Calculated properties

* K2SnBrI3 (Immm, No. 71): DFT-LDA conduction-band effective mass 0.10 m_0
* Sr4Sc4In3Ga (I4mm, No. 107): DFT-LDA DOS within ~0.4 eV of EF 0.803 states/eV per atom
* Cs5AgCl4 (I4/mmm), +1.6% uniaxial strain along [001], other dimensions held: GGA-PBEsol (remark: without LO-TO splitting) highest optical phonon frequency at Γ 126 cm⁻¹
* NiSe (nickel monoselenide) (P42/mmc, No. 131): HSE average volume per atom 19 Å3/atom [experiment: NiSe (P63/mmc): volume 15.55 Å³/atom (diffraction)]
* Y2ZrN3 (P-3m1, No. 164): HSE bulk modulus 204 GPa
* YScInN3 (Imm2), -0.5% biaxial strain in the (001) plane: r²SCAN total energy per atom referenced to zero strain 0.867 meV per atom, average in-plane stress (tensile positive) -2.005 GPa
* Rb2Na4Ag2S3O (Pm, No. 6): GGA-PBEsol (remark: doubtful: it relaxed to a cell whose proportions differ from the given one's by over 8%) longitudinal sound velocity vl (polycrystalline) 2.856 km s⁻¹, S-wave velocity of the polycrystalline material 1.382 km s⁻¹, Debye temperature derived from elastic moduli 155.0 K
* Mg4SSeTe2 (P3m1, No. 156): MACE-MPA-0 (machine-learned potential) elastic modulus C44 13.30 GPa, νH 0.344, longitudinal sound velocity vl (polycrystalline) 4.480 km s⁻¹, S-wave velocity of the polycrystalline material 2.184 km s⁻¹, Debye temperature derived from elastic moduli 235.9 K
* CdGa2SnAs4 (I-42m, No. 121): DFT-LDA ΔEf -0.2 eV per atom
* BeMg3TeS3 (R3m, No. 160): GGA-PBEsol average volume per atom 22 Å3/atom
* RbCsPtC2 (P3m1, No. 156): GGA-PBEsol VRH shear modulus G 16.47 GPa, Young's modulus (Voigt–Reuss–Hill average) 43.34 GPa, elastic modulus C11 36.40 GPa, elastic modulus C12 19.37 GPa, elastic modulus C13 10.80 GPa
* MgCd2Zn5S8 (P3m1): GGA-PBEsol elastic modulus C33 131.2 GPa, elastic modulus C44 20.38 GPa, νH 0.338, longitudinal sound velocity vl (polycrystalline) 4.999 km s⁻¹, S-wave velocity of the polycrystalline material 2.475 km s⁻¹, Debye temperature derived from elastic moduli 300.2 K
* HfZrN2 (P4/mmm, No. 123): HSE (remark: doubtful: it includes the strain energy of another functional's geometry) ΔEf -1.8 eV per atom
* BaPt5 (P6/mmm): HSE ΔEf -0.6 eV per atom
* MgLaPd2Si (I-4m2, No. 119), on the lattice of MgLaPd2Ga: r²SCAN c-axis resistivity–mean free path product 22.27 10⁻¹⁶ Ω m²
* La2Rh4NiPdB2 (I4/mmm), +1.5% uniaxial strain along [001]: MACE-MPA-0 (machine-learned potential) average volume per atom 16 Å3/atom
* La2WN4 (Fddd): GGA-PBEsol average volume per atom 17 Å3/atom
* TiSn3SSe7 (P3m1): HSE06+D3(BJ) calculated electronic band gap 0.6 eV
* GeGaSbS (P3m1): AFQMC cohesive energy 3.476 eV per atom
* TiWInC (P-6m2): BLYP average volume per atom 16 Å3/atom
* Ba2In2O5 (P21/c): DFT-LDA average volume per atom 22 Å3/atom [experiment: Ba2In2O5 (Ima2): volume 16.97 Å³/atom (diffraction)]
* Zr2Ta2CoIrSi4 (C222, No. 21): GGA-PBEsol net magnetization 0.1 μB/atom
* Nb4Rh4Bi3Sb (P-43m): HSE calculated electronic band gap 0.0 eV
* LaHfIr2 (P4/mmm, No. 123): DFT-LDA (remark: without LO-TO splitting) highest optical phonon frequency at Γ 176 cm⁻¹
* antiperovskite Sr3PbO (Pm-3m): r²SCAN unit cell dimension a 5.167 angstrom, mass density 5.850 g/cc, mean distance to the closest neighbouring atom 2.798 angstrom, average distance between O and its 6 nearest neighbours 2.584 angstrom [experiment: a = 5.151 Å (cubic antiperovskite)]
* Mg2PbSiBi4 (I-4, No. 82): r²SCAN DOS within ~0.2 eV of EF 0.046 states/eV per atom
* HfSnO4 (Cmmm, No. 65), +1% biaxial strain in the (001) plane: SevenNet-0 (machine-learned potential) average volume per atom 13 Å3/atom
* In2PSb (Cm): r2SCAN+SOC average volume per atom 30 Å3/atom
* K2AlTlTe4 (I-42m, No. 121): DFT-LDA bulk modulus 24 GPa
* TiMo (Cmmm): GGA-PBEsol S-wave velocity of the polycrystalline material 2.430 km s⁻¹, Debye temperature derived from elastic moduli 328.8 K
* BeHgGe2As4 (I-42m, No. 121): r²SCAN DOS within ~0.2 eV of EF 0.044 states/eV per atom
* Nb3IrPt2 (P4/mmm, No. 123): r²SCAN (remark: without LO-TO splitting) highest optical phonon frequency at Γ 230 cm⁻¹